DFT results

Crystal	Symmetry	Case	Theory	Atomic volume [Å³/atom]	expt.
CaPd2AgZn2	P-3m1	-	BEEF-vdW	19.3	-
TiMo2	Fd-3m	-	r²SCAN	16.8	-
AlGa₂In₃Sb₆	P3m1	-	PET-MAD-S 1.6 (machine-learned potential)	32.0	-
TiVN	P3m1	-	SOGGA	11.0	-
Ga4As3P	P-43m	-	PET-OMAD-S (machine-learned potential)	22.0	-
SnTe	R-3m	(0001)-plane biaxial strain: -0.75%	optPBE-vdW	35.9	unstrained SnTe (Fm-3m): volume = 31.55 Å³/atom (diffraction)
3R-InSe	-	(0001)-plane biaxial strain: +1.2%	r2SCAN+D3(BJ)	30.0	-
GaZn₂Zr	I4/mmm	-	OFR2	16.6	-
Au	-	+2% [110] uniaxial strain	MACE-MPA-0 (machine-learned potential)	18.1	unstrained Au (Fm-3m): volume = 16.96 Å³/atom (diffraction)
Lu₂SiS	R-3m	-	r²SCAN	21.5	-
TlZr₄Sc	Cmmm	-	r²SCAN	23.1	-
ordered RuGe₀.₂₅Si₀.₇₅	R3	at a pressure of 2 GPa	GGA-PBEsol	13.1	-
NiCoMn₂	I-4m2	-	MEAM (force field)	11.6	-
Zn₂CuRu	P4/mmm	-	DFT-LDA	12.3	-
TlLi₃	Fm-3m	at a pressure of 3 GPa	BEEF-vdW	16.8	TlLi3 (Fm-3m) at ambient pressure: volume = 18.55 Å³/atom (diffraction)
ordered Mg₀.₅CdZn₀.₅SO	Pm	-	HSE	18.1	-
PtMo₃Nb₄	Pmmm	(001)-plane biaxial strain: +1.5%	MACE-MPA-0 (machine-learned potential)	17.1	-
PtRuMoW	Ama2	-	SG4	14.9	-
VTiAs	P4/nmm	-	r²SCAN	16.0	-
SiO₂	C2	-	non-SCC DFTB (tight binding)	16.2	SiO2 (P3121): volume = 12.56 Å³/atom (diffraction)
full-Heusler SnRu₂Hf	-	-	r²SCAN	16.4	-
CoAlF6	R-3	-	r²SCAN	11.3	-
ordered In₀.₄Ga₀.₆As₀.₄Sb₀.₆	R3m	-	DFT-LDA	27.8	-
RbCaBr3	Pm-3m	-	M06-SX	36.8	-